DFT results

When Y-124 (Ba$_{2}$YCu$_{4}$O$_{8}$) is calculated with DFT (PBE), the polycrystalline shear modulus G is 38.1 GPa, the isotropic Young's modulus is 102 GPa, the isotropic Poisson's ratio is 0.334, the C11 is 243 GPa, the C12 is 72.3 GPa and the C13 is 102 GPa. When B2 CsBr is calculated with BLYP, the polycrystalline shear modulus G is 4.50 GPa, the isotropic Young's modulus is 11.7 GPa, the isotropic Poisson's ratio is 0.306, the C11 is 23.7 GPa, the C12 is 3.3 GPa and the C13 is 3.3 GPa. When it is measured, the shear modulus is 8.8 GPa, the Young's modulus is 22 GPa, the Poisson's ratio is 0.266 (CsCl structure, 293 K, Hill average of single-crystal constants, ultrasonic pulse), the C11 is 31 GPa (single crystal, 293 K, ultrasonic) and the C12 is 8.07 GPa (CsCl type, single crystal, 298 K). When AlO(OH) in Pmn2$_{1}$ is calculated with r2SCAN+D3, the polycrystalline shear modulus G is 153 GPa, the isotropic Young's modulus is 357 GPa, the isotropic Poisson's ratio is 0.169, the C11 is 443 GPa, the C12 is 74.3 GPa and the C13 is 103 GPa. Experiment gives AlO(OH) (Pmn21) a shear modulus of 145.2 GPa (single crystal, Brillouin scattering). We ran revPBE on inverse spinel NiFe$_{2}$O$_{4}$ in Imma and found that its polycrystalline shear modulus G is 60.2 GPa, its isotropic Young's modulus is 161 GPa and its isotropic Poisson's ratio is 0.336. In the lab, NiFe2O4 (Fd-3m) shows a Young's modulus of 180 GPa and a Poisson's ratio of 0.327 (polycrystal, 298 K). In the lab, NiFe2O4 (trevorite, Fd-3m) shows a shear modulus of 71.3 GPa (ultrasonic). When NbFeSb in F$\bar{4}$3m is calculated with rev-vdW-DF2, the polycrystalline shear modulus G is 81.6 GPa, the isotropic Young's modulus is 211 GPa, the isotropic Poisson's ratio is 0.295, the C11 is 320 GPa, the C12 is 97.6 GPa and the C13 is 97.6 GPa. When face-centered cubic Pd is calculated with revTPSS, the polycrystalline shear modulus G is 58.1 GPa, the isotropic Young's modulus is 159 GPa, the isotropic Poisson's ratio is 0.369, the C11 is 242 GPa, the C12 is 183 GPa and the C13 is 183 GPa. Measurements on it find a shear modulus of 48 GPa (polycrystal, 298 K), a Young's modulus of 112 GPa, a Poisson's ratio of 0.39 (296 K, annealed), a C11 of 227.1 GPa (fcc, 298 K) and a C12 of 176 GPa (cubic, single crystal). We ran rev-vdW-DF2 on chalcopyrite CuAlS2 in I-42d and found that its polycrystalline shear modulus G is 34.6 GPa, its isotropic Young's modulus is 91.3 GPa, its isotropic Poisson's ratio is 0.318, its C11 is 111 GPa, its C12 is 67.3 GPa and its C13 is 70.6 GPa. When K2Hg(CN)4 in Fd-3m is calculated with r2SCAN0, the polycrystalline shear modulus G is 3.06 GPa, the isotropic Young's modulus is 8.67 GPa, the isotropic Poisson's ratio is 0.417, the C11 is 23.0 GPa, the C12 is 14.6 GPa and the C13 is 14.6 GPa. When skutterudite RhSb$_{3}$ is calculated with r2SCAN+D3, the polycrystalline shear modulus G is 61.3 GPa, the isotropic Young's modulus is 153 GPa, the isotropic Poisson's ratio is 0.250, the C11 is 202 GPa, the C12 is 52.2 GPa and the C13 is 52.2 GPa. We ran vdW-DF2 on zinc blende SiC and found that its polycrystalline shear modulus G is 189 GPa, its isotropic Young's modulus is 427 GPa, its isotropic Poisson's ratio is 0.129, its C11 is 375 GPa, its C12 is 100 GPa and its C13 is 100 GPa. Experiment gives it a shear modulus of 186 GPa (β), a Young's modulus of 450 GPa (polycrystal, CVD, average of commercial grades), a Poisson's ratio of 0.16 (β, cubic, polycrystal, chemical vapor deposited), a C11 of 390 GPa (cubic) and a C12 of 142 GPa (cubic). We ran PBE0 on ceria (CeO2) in Fm-3m and found that its polycrystalline shear modulus G is 82.8 GPa, its isotropic Young's modulus is 219 GPa, its isotropic Poisson's ratio is 0.325, its C11 is 403 GPa, its C12 is 112 GPa and its C13 is 112 GPa. Measurements on CeO2 (Fm-3m) find a shear modulus of 82.7 GPa (cubic fluorite, ceramic, ultrasonic shear sound speed and XRD density), a Young's modulus of 200 GPa (ceramic, 297 K), a Poisson's ratio of 0.311 (cubic), a C11 of 403 GPa (Brillouin scattering) and a C12 of 105 GPa (fluorite, single crystal, 298 K). We ran HSE06+D3 on chalcopyrite ZnSnP$_{2}$ and found that its polycrystalline shear modulus G is 44.1 GPa, its isotropic Young's modulus is 112 GPa, its isotropic Poisson's ratio is 0.268, its C11 is 118 GPa, its C12 is 60.6 GPa and its C13 is 61.1 GPa. We ran revPBE+D3 on Ni3Sn4 in C2/m (remark: D3 may have made this false) and found that its polycrystalline shear modulus G is 56.3 GPa, its isotropic Young's modulus is 145 GPa, its isotropic Poisson's ratio is 0.285, its C11 is 202 GPa, its C12 is 74.1 GPa and its C13 is 67.3 GPa. Experiment gives it a shear modulus of 50 GPa (293 K, from Young's modulus and Poisson's ratio measured in compression), a Young's modulus of 133.3 GPa (298 K) and a Poisson's ratio of 0.33 (monoclinic). We ran r2SCAN+D4 on Mg$_{2}$Si in Fm$\bar{3}$m and found that its polycrystalline shear modulus G is 52.2 GPa, its isotropic Young's modulus is 121 GPa, its isotropic Poisson's ratio is 0.161, its C11 is 130 GPa, its C12 is 24.0 GPa and its C13 is 24.0 GPa. When Mg2Si (Fm-3m) is measured, the shear modulus is 47.6 GPa (single crystal, isotropic average of measured single-crystal elastic constants), the Young's modulus is 120 GPa (antifluorite), the Poisson's ratio is 0.18, the C11 is 121 GPa (single crystal, 298 K, adiabatic) and the C12 is 22 GPa. When matlockite-type PbBrF is calculated with r2SCAN+D4, the polycrystalline shear modulus G is 18.9 GPa, the isotropic Young's modulus is 49.6 GPa, the isotropic Poisson's ratio is 0.315, the C11 is 81.0 GPa, the C12 is 42.0 GPa and the C13 is 36.7 GPa. We ran AM05 on Bi$_{12}$SiO$_{20}$ in I23 and found that its polycrystalline shear modulus G is 29.8 GPa, its isotropic Young's modulus is 75.7 GPa, its isotropic Poisson's ratio is 0.272, its C11 is 114 GPa, its C12 is 25.7 GPa and its C13 is 25.7 GPa. When Bi12SiO20 (I23) is measured, the shear modulus is 33 GPa, the Young's modulus is 84 GPa, the Poisson's ratio is 0.28, the C11 is 128 GPa (295 K) and the C12 is 29.7 GPa (cubic, single crystal, 298 K).